[PBE] monoclinic YScSi2O7 (C2), C2 order with 100% unlike pairs: calculated band gap = 4.7 eV
[PBE0@PBE] orthorhombic BiSeCl (Pnma), at 1.5 GPa: calculated band gap = 2.9 eV
[r2SCAN] tetragonal LuVS4 (I4_1/amd), -1% uniaxial strain along [110]: calculated band gap = 0.8 eV
[PBE] AgCuAl2 (Cm): calculated band gap = 0.0 eV
[PBEsol] monoclinic Ag4CuNiSn2 (Pm), -2.4% biaxial strain in the (010) plane: calculated band gap = 0.0 eV
[GW (G0W0@PBE)] Zn3O2S (Imm2), at 12 GPa: calculated band gap = 1.9 eV
[PBEsol] YCuSe2 (P21/c), -3% biaxial strain in the (100) plane: calculated band gap = 1.0 eV
[PBE] orthorhombic Mo2Ru5Co (Amm2), +2% biaxial strain in the (010) plane, other dimensions held: calculated band gap = 0.0 eV
[RPBE] trigonal In2AlP3 (P3m1): calculated band gap = 1.4 eV
[HSE06] BiIn2GaO6 (R3): calculated band gap = 3.1 eV
[PBE+D3(BJ)] VPt3Se8 (P-3m1): calculated band gap = 0.0 eV
[HSE06@PBE] Cd2SeS (Pmn21), +1.5% biaxial strain in the (001) plane: calculated band gap = 1.5 eV
[PBE] orthorhombic Ni2Ge (Pnma), +0.5% biaxial strain in the (100) plane: calculated band gap = 0.0 eV
[PBE] In6Se7 (P21/m) (remark: doubtful: the gap is so narrow that the bands may be crossed or inverted): calculated band gap = 0.1 eV [measured: band gap = 0.34 eV (monoclinic, In6Te7 type, indirect)]
[PBE] monoclinic Ba2BiTaO6 (P2_1/c): calculated band gap = 0.0 eV [measured: Ba2BiTaO6 (R-3): band gap = 3.2 eV (film, 40 nm, optical absorption)]
[PBE+D3(BJ)] As2Te3 (C2/m): calculated band gap = 0.2 eV [measured: band gap = 1.0 eV (monoclinic, 0 K)]